Comparing methods with experiment: band gap

3R-CuScO2. Measurements give 3.88 eV (optical gap, 3-layer polytype, powder, UV-vis absorption spectra). Calculations give 2.48 eV with r²SCAN, 3.86 eV with GW (G₀W₀@HSE06), 2.24 eV with GGA-PBE, 3.49 eV with GW (G₀W₀@PBE) and 2.36 eV with mBJ.

CsSnCl3 (P21/c). Measurements give 3.33 eV (optical gap, at room temperature, by UV-visible absorption spectroscopy, on a powder). Calculations give 2.98 eV with GGA-PBE.

MgCd3 (P63/mmc). In the lab it is 0 eV (DO_19, a metal, no gap). Calculations give 0.00 eV with DFT-LDA.

tetragonal CsAuI3. Measurements give 1.31 eV (optical gap, distorted perovskite, optical reflectivity) and 1.06 eV (powder, optical absorption edge). Calculations give 0.70 eV with GGA-PBEsol, 0.79 eV with r²SCAN, 0.00 eV with DFT-LDA, 0.72 eV with WC and 0.73 eV with PBEsol+D3.